Computed values

## Bi2Te (P-3m1), +0.75% biaxial strain in the (0001) plane
PBE+D3 results
volume: 34.4 Å3/atom

## PtSeS (P3m1, #156), (0001)-plane biaxial strain: +3%
r2SCAN+D3(BJ) results
volume: 19.7 Å3/atom

## eta2-AlCu, (001)-plane biaxial strain: -2.4%
PET-OMat-S (machine-learned potential) results
volume: 13.6 Å3/atom
lab value: unstrained AlCu (C2/m): volume = 14.03 Å³/atom (diffraction)

## ZrGeO$_4$ (zirconium orthogermanate) (P4/nbm, #125)
SevenNet-0 (machine-learned potential) results
volume: 10.7 Å3/atom
lab value: ZrGeO4 (I41/a): volume = 10.41 Å³/atom (diffraction)